Formula; Space group; Case; Theory; Result; experiment
BiClF2; P-3m1; start: r²SCAN; GW (G0W0@r2SCAN); calculated E_gap 4.59 eV; -
WSeS; P-3m1; -; r2SCAN+rVV10; "smallest principal value of the conduction-band effective mass tensor 0.55 m_e; effective electron mass mn* in the direction of largest mass 0.57 m_e; DOS effective mass of electrons mde 1.81 m_e; energy of the next band above the CBM at the same k-point, relative to the CBM 0.83 eV; minimum energy separation to the next conduction band for states near the CBM 0.59 eV; abs(Ec↑ − Ec↓) 0.00 eV"; -
δ-LiAlO2; -; -; the Bethe-Salpeter equation (on r2SCAN's bands); "total oscillator strength per unit volume of the lowest-energy bright exciton 8.50 per nm³; lowest bright exciton oscillator strength for optimally polarised light 12.7 per nm³; Bethe-Salpeter binding energy Eb of the first singlet exciton 0.630 eV; first bright exciton energy above S1 0.000 meV"; -
Cr2Ti2CN3; P4/mmm; -; DFT-r2SCAN; average volume per atom 9.3 A^3/atom; -
BaNiGeN; P4/nmm, no. 129; -; DFT-r2SCAN; magnetic moment 0.00 μ_B/atom; -
Na-Li-Tl compound NaLiTl; P-3m1, no. 164; -; DFT-r2SCAN; magnetic moment 0.00 μ_B/atom; -
full-Heusler LiRhGa2; -; -; DFT-r2SCAN; average volume per atom 13.6 A^3/atom; volume = 13.55 Å³/atom (diffraction)
BeTeCl2; I-4m2; wavelength: 2480, thickness: 10; r2SCAN+rVV10, from the optical spectrum; conduction-electron plasma energy 5.23 eV; -